- TiO2 (P6222), biaxial ε∥ = +2%, (10-10) plane: B3LYP computed Eg 5.04 eV [measured: unstrained TiO2 (anatase, I41/amd): band gap = 3.2 eV (bulk value)]
- GeSi5C6 (P31m): GFN1-xTB (tight binding) computed Eg 2.83 eV
- tetragonal WO3 (P4/nmm), biaxial ε∥ = -2%, (001) plane: HSE06@PBE computed Eg 2.23 eV [measured: unstrained WO3 (P21/c): band gap = 2.6 eV (bulk)]
- SbNbBi2Cl2 (P3m1): LDA computed Eg 0.00 eV
- zinc-blende AlP, biaxial ε∥ = -1.6%, (001) plane: GW (G0W0 from PBE) computed Eg 2.21 eV [measured: unstrained AlP (F-43m): band gap = 2.45 eV (300 K)]
- BaSrZr2O6 (Fm-3m): HSE03 computed Eg 4.52 eV
- YRe2SiC (Cmcm), at 4 GPa: PW91 computed Eg 0.00 eV
- 1T-LiTiS2 (P-3m1): PBE computed Eg 0.00 eV
- chalcopyrite ZnGeP2, +1.5% [001] uniaxial strain, lateral dimensions fixed: HSE06@PBE computed Eg 1.89 eV [measured: unstrained ZnGeP2 (chalcopyrite, I-42d): band gap = 2.2 eV (298 K)]
- TiTa3Mo4 (Cmm2): PBEsol computed Eg 0.00 eV
- WPtPd (Imm2): PBEsol computed Eg 0.00 eV
- MgCd2Te3 (P3m1): HSE06@PBE computed Eg 1.81 eV
- zinc-blende BP: PBE computed Eg 1.26 eV [measured: band gap = 2.0 eV (300 K)]
- thortveitite-type In2Ge2O7, under 12 GPa: PBE computed Eg 2.27 eV [measured: In2Ge2O7 (C2/m) at ambient pressure: band gap = 4.43 eV]
- NbZrVN3 (Fmm2): r2SCAN computed Eg 0.00 eV
- cubic CsPbBr3: HSE06 computed Eg 2.41 eV
- Ni5CoSi2Ge (Amm2): PBE computed Eg 0.00 eV
- h-BN: GW (G0W0 from PBE) computed Eg 4.92 eV [measured: band gap = 6.0 eV (hexagonal (α-BN), approximate)]
- Ba3O2Se (I4/mmm): r2SCAN computed Eg 2.04 eV
- CdGeO3 (R-3c), +2% equibiaxial strain in (0001), other strain components zero: HSE06@PBE computed Eg 2.23 eV
- GeSSe, sheet: PW91 (remark: doubtful: the gap is so narrow that the bands may be crossed or inverted) computed Eg 0.14 eV
- InGaMgO4 (R3m), biaxial ε∥ = -3%, (0001) plane: r2SCAN computed Eg 2.91 eV
- BaPbZr2O6 (Cm): GW (G0W0 from PBE) (remark: doubtful: the step to a band edge, which was taken from another method's bands, may not hold here) computed Eg 4.69 eV
- HfSn2N4 (Pm), fixed GeSn2N4 cell: PBE computed Eg 0.89 eV
- Mo5Ag2 (Fmmm): r2SCAN computed Eg 0.00 eV
- ZnHgSeTe (Pmm2), -0.5% biaxial strain in the (100) plane: PBE computed Eg 0.00 eV
- GaAlO3 (R3m): PBEsol computed Eg 2.70 eV [measured: GaAlO3 (alloy, R-3c): band gap = 6.45 eV (film, XPS energy-loss onset)]
- alpha-GeTe (R3m), biaxial ε∥ = -1.6%, (0001) plane: HSE06@PBE computed Eg 0.45 eV [measured: unstrained GeTe (distorted rock salt, R3m): band gap = 0.6 eV]
- CrMnV2O7 (C2): PW91 computed Eg 0.00 eV
- cubic double perovskite Sr2AlSbO6, +1.5% [110] uniaxial strain: HSE06@PBE computed Eg 3.52 eV
- hexagonal Na3Sb (P63/mmc): HSE06 computed Eg 1.05 eV [measured: band gap = 1.1 eV (hexagonal, n-type photocathode)]
- Zn2GaAl3O8 (Cm): PBE0@PBE computed Eg 5.19 eV